NbTe2 (R3m, no. 160) / rVV10 / volume 28.0 Å³ per atom [experimental value: NbTe2 (C2/m): volume 26.20 Å³/atom (diffraction)]
Cr3Si-type Mo3Si / DFT (r2SCAN) / formation energy -0.33 eV per atom [experimental value: formation enthalpy -125.2 kJ/mol (single crystal, 298 K)]
In3Te4 (R-3m, no. 166) / HISS+SOC / calculated band gap 0.00 eV
BeCdHgTe3 (Cm, no. 8) / HISS / calculated band gap 1.79 eV
Co2Fe8GeSn (I4/mmm, no. 139) / hybrid DFT (HSE06) / density of states within about 0.4 eV of the Fermi level 0.375 states/eV per atom / spin polarisation near the Fermi level -31.54 % / largest spin moment on one atom 3.227 μB
NaO4Se (P-1, no. 2) / DFT (r2SCAN) (remark: doubtful) / hole mass (harmonic mean over directions) 7.773 m_e
Hf2N6Ti3V (P-3m1, no. 164) / DFT (LDA) / density of states within about 0.4 eV of the Fermi level 0.508 states/eV per atom
LaO4Ta (Cmc21, no. 36), under uniaxial strain of +2% in the [010] direction, other dimensions fixed / CAM-B3LYP / calculated band gap 8.14 eV